First-principles data

We ran MS-B86bl on SiO2 (Pnma) and found that its calculated minimum direct band gap is 6.315 eV. Experimentally, SiO2 (P42/mnm) has an optical gap of 8.75 eV (single crystal, 290 K, optical absorption threshold).

When Au2F6Ti (P-31m, No. 162) (on the lattice of Ag2TiF6) is calculated with hybrid DFT (HSE06), the calculated minimum direct band gap is 2.510 eV.

We ran r2SCAN+D3(BJ) on O4ScTa (C2/c, No. 15) (-3.6% biaxial strain in the (001) plane) and found that its calculated minimum direct band gap is 4.395 eV.

We ran hybrid DFT (HSE06) on CIn3N3Si (Pm, No. 6) (on the lattice of Ga3SiCN3) and found that its calculated minimum direct band gap is 2.999 eV.

We ran DD-RSH-CAM on Ba2CsO5Ta (Immm, No. 71) and found that its calculated minimum direct band gap is 6.079 eV.

We ran hybrid DFT (HSE06) on AgBS2 (I-42d, No. 122) (-1% biaxial strain in the (001) plane) and found that its calculated minimum direct band gap is 3.159 eV.

When AlLuO6W (P312, No. 149) is calculated with hybrid DFT (HSE06), the calculated minimum direct band gap is 4.606 eV.

When BiCa2O6Sc (R3, No. 146) is calculated with DD-RSH-CAM, the calculated minimum direct band gap is 5.264 eV.

When InGaBAlAs4 (Pm) is calculated with hybrid DFT (HSE06), the calculated minimum direct band gap is 0.467 eV and the orientationally averaged effective hole mass (harmonic average) is 0.123 m_e.

We ran DFT (r2SCAN) on AlGa4InP6 (P3m1, No. 156) and found that its calculated minimum direct band gap is 1.352 eV.

We ran SCAN on Al3AsP2 (I-4m2, No. 119) (+0.5% biaxial strain in the (110) plane) and found that its calculated minimum direct band gap is 2.188 eV.

We ran HISS on LiH4WNS4 (I-4) and found that its calculated minimum direct band gap is 3.219 eV.

When trirutile-type MgO6Ta2 is calculated with DFT-PBEsol, the calculated minimum direct band gap is 2.983 eV. Experiment gives MgO6Ta2 (P42/mnm) an optical gap of 4.28 eV (at an unstated temperature, from the absorption edge in transmission, on a single crystal).

When Al2Au2SSe3 (C2, No. 5) is calculated with hybrid DFT (HSE06), the calculated minimum direct band gap is 3.026 eV.

When AlKO2 (Pna2_1, No. 33) (on the lattice of AgAlO2) is calculated with optPBE-vdW, the calculated minimum direct band gap is 4.525 eV.

We ran DFT-PBEsol on Cd5SSe5Zn (R3, No. 146) and found that its calculated minimum direct band gap is 0.716 eV.

We ran HSE06+D3 on HRhS2 (Pmn2_1, No. 31) (-1% biaxial strain in the (010) plane) and found that its calculated minimum direct band gap is 1.795 eV, its strain energy is 1.628 meV/atom and its direction-averaged in-plane stress σip (positive for tension) is -2.050 GPa.

We ran GW (G0W0@r2SCAN) on CsLiP2Zn2 (P-3m1, No. 164) and found that its calculated minimum direct band gap is 1.999 eV.

When Al2As4B3Sb (R3m, No. 160) is calculated with AM05, the calculated minimum direct band gap is 0.307 eV.

We ran evGW@r2SCAN on Cl7RbSc2 (Cmmm, No. 65) (-1.5% biaxial strain in the (001) plane) and found that its calculated minimum direct band gap is 6.476 eV.

When GaIn3Mg2O8 (R-3m, No. 166) (-2.4% biaxial strain in the (11-20) plane) is calculated with hybrid DFT (HSE06), the calculated minimum direct band gap is 3.760 eV.

When Al3As3Ga2Sb2 (Cm, No. 8) (-1% biaxial strain in the (001) plane) is calculated with PBEsol+D3(BJ), the calculated minimum direct band gap is 0.931 eV.

We ran DFT (r2SCAN) on Cd2OSe (Pnma, No. 62) (on the lattice of Cd2OS) (remark: doubtful: the gap is so narrow that the bands may be crossed or inverted) and found that its calculated minimum direct band gap is 0.091 eV.

We ran SCAN on Al2NP (Cm) (-3% uniaxial strain along [100], other dimensions held) and found that its calculated minimum direct band gap is 0.590 eV.

When MgSeSn4Te4 (I4mm, No. 107) is calculated with HISS, the calculated minimum direct band gap is 0.279 eV.

We ran hybrid DFT (HSE06) on H6RhY (R-3m, No. 166) and found that its calculated minimum direct band gap is 2.959 eV and its orientationally averaged effective hole mass (harmonic average) is 0.255 m_e.

When Cd3Mg2Se5 (I-4m2, No. 119) is calculated with hybrid DFT (HSE06), the calculated minimum direct band gap is 2.235 eV.

We ran MS-PBEl on Cd2HfO4 (C2/m) (+2.25% biaxial strain in the (001) plane) and found that its calculated minimum direct band gap is 1.880 eV.

We ran SCAN+rVV10 on pyrochlore Hf2Lu2O7 and found that its calculated minimum direct band gap is 3.201 eV.

When AgGa2LiS4 (I-42m, No. 121) is calculated with hybrid DFT (HSE06), the calculated minimum direct band gap is 2.579 eV.

We ran DFT-PBEsol on BaClLaO2 (P4mm, No. 99) and found that its calculated minimum direct band gap is 3.649 eV.

We ran M11 on CsIrSe2 (R3m, No. 160) and found that its calculated minimum direct band gap is 6.545 eV.